Sc₄O₃S₃ (space group P2/m), at 12 gigapascals / r²SCAN / computed smallest direct gap 0.167 eV
Ga₂AlNP₂ (space group Imm2) / PBEsol / volume 16.6 Å³ per atom
TaNbO₅ (space group P2/m), (001) plane strained biaxially by +0.75% / HSE06@PBE / computed smallest direct gap 4.492 eV
GaAlN2 (space group P3m1), +1% biaxial strain in the (0001) plane / PBEsol / volume 11.1 Å³ per atom
wurtzite AlSb / PET-MAD-S 1.6 (machine-learned potential) / volume 29.5 Å³ per atom [measured: AlSb (F-43m): volume = 28.86 Å³/atom (diffraction)]
Na₃AgO (space group Pm3̄m), (001) plane strained biaxially by -0.8% / LDA / lowest optical phonon at the zone centre (negative if imaginary) 90.43 cm⁻¹
AgInSn2 (space group P-3m1) / PET-OMat-S (machine-learned potential) (remark: without LO-TO splitting) / highest zone-center phonon frequency 155 cm⁻¹
FeCoF2Cl2 (space group Cmmm) / rSCAN / net magnetic moment 0.18 μB per atom
PbCl₂, free-standing 2D crystal, +1% uniaxial strain along the shortest lattice vector, other dimensions fixed / PBEsol / electron affinity 4.30 eV
ordered Ge₀.₅Si₀.₅O₂ (space group Cmmm) / rigid-ion Morse (force field) / bulk modulus 295 GPa
stranskiite (CuZn₂As₂O₈) / HSE06 / computed band gap 3.83 eV
β-MoSi₂, +1.6% uniaxial deformation along [11̄00] / PBEsol / volume 13.4 Å³ per atom [measured: unstrained MoSi2 (I4/mmm): volume = 13.42 Å³/atom (diffraction)]